Calculated properties

Co2GaB in P-6m2, hexagonal; r2SCAN; largest atomic moment 0.94 μB; magnetisation 0.00 T; size of the spin polarisation at Fermi level 0.00 %; lead of parallel spins over the best other order -17.3 meV per magnetic atom
Mg4Hf3V2N9 in C2/m, monoclinic; r2SCAN; bulk modulus 205 GPa
calcite (calcium carbonate); an optimally tuned hybrid (PBE-based); calculated excess of the least direct gap over the band gap, by the optimally tuned hybrid 0.26 eV; tuned share of exact exchange at short range 36.4 %; spread of the Wannier function that it's tuned on 1.61 Å²
V2PdAu2 in C2/m, monoclinic, double counting: fixed, bands: pbesol, kelvin: 600; PBEsol+DMFT at 600 K with a fixed double counting, paramagnetic; paramagnet's gap by DMFT 0.0 eV; mass enhancement by DMFT 3.47; electronic heat capacity coefficient γ by DMFT, per formula unit 79.4 mJ/(mol K²); paramagnet's largest lasting local moment along one axis by DMFT 1.97 μB; largest instantaneous local moment along one axis by DMFT 2.65 μB
SrW5Si3 in P4mm, tetragonal; r2SCAN; magnetic moment 0.00 μB per atom
RuSF2 in R-3m; r2SCAN+rVV10; calculated band gap 2.15 eV
ScFe2Ir4Zn in P4/mmm, (112) surface; r2SCAN; work function 4.60 eV
MnCoAl2 in P4/mmm, tetragonal; r2SCAN; largest atomic moment 2.90 μB; magnetisation 0.60 T; size of the spin polarisation at Fermi level 10 %; lead of parallel spins over the best other order 58 meV per magnetic atom
Nb7Fe4Ge2 in C2/m, monoclinic; r2SCAN; density 8.51 g/cm³; energy above competing phases 50 meV/atom; cohesive energy 5.70 eV/atom; states at Fermi level 0.60 per eV per atom
BaIn2BiSb in Pnma, orthorhombic; r2SCAN+rVV10; magnetic moment 0.00 μB per atom
SrTi3Ag5 in Cmcm; r2SCAN; formation energy -0.11 eV per atom
Li2NiMn2AlO8 in P2_1, monoclinic; PBEsol+DMFT at 600 K; magnetic ions' share of the states at the poorer edge of the gap by DMFT, taken as 0 if there is no gap or a wide band sets it 40 %
zinc-blende silver iodide; r2SCAN+rVV10; density 5.63 g/cm³; energy above competing phases 22 meV/atom; cohesive energy 2.56 eV/atom; vs experimental value: density = 5.67 g/cm³ (miersite, calculated from X-ray cell); AgI (phase not stated): cohesive energy = 109 kcal/mol (four-coordinate structure)
GaTi2SiN5 in P4/nmm, tetragonal; r2SCAN; density 4.61 g/cm³; energy above competing phases 369 meV/atom; cohesive energy 5.53 eV/atom
ordered In0.2Al0.8N in I-4, tetragonal; HSE06; calculated band gap 4.16 eV; vs experimental value: In0.2Al0.8N (alloy, P63mc): band gap = 4.24 eV (film, along c, 300 K, spectroscopic ellipsometry)
NiZn2Al in Pm, monoclinic; r2SCAN; density 6.77 g/cm³; energy above competing phases 68 meV/atom; cohesive energy 3.09 eV/atom; states at Fermi level 0.34 per eV per atom
Fe3TaSe5 in P21; r2SCAN+rVV10; formation energy -0.52 eV per atom
Ba2NiRuTe6 in P-6m2, hexagonal; r2SCAN; density 6.65 g/cm³; energy above competing phases 412 meV/atom; cohesive energy 3.49 eV/atom; states at Fermi level 0.49 per eV per atom
Sr2Co2ScN3 in C2/m, monoclinic; r2SCAN; calculated least direct gap 0.20 eV
K4Ag3SnF14 in R-3m, rhombohedral; r2SCAN; bulk modulus 37 GPa
NiTe3O8 in Ia-3, cubic, (100) face, no spin; r2SCAN+rVV10; surface energy 0.87 J/m²
Zr6MnRu3Ga2O2 in Imm2, orthorhombic; r2SCAN+DMFT at 600 K with a fixed double counting, paramagnetic; paramagnet's gap by DMFT 0.0 eV; instantaneous local moment by DMFT 2.57 μB; lasting local moment by DMFT 1.56 μB
MgMn7H6 in Fm-3m; r2SCAN; magnetic moment 0.00 μB per atom
LiOH·H2O in C2/m, monoclinic; r2SCAN+rVV10; density 1.59 g/cm³; energy above competing phases -20 meV/atom; cohesive energy 3.78 eV/atom; vs experimental value: density = 1.51 g/cm³ (monoclinic)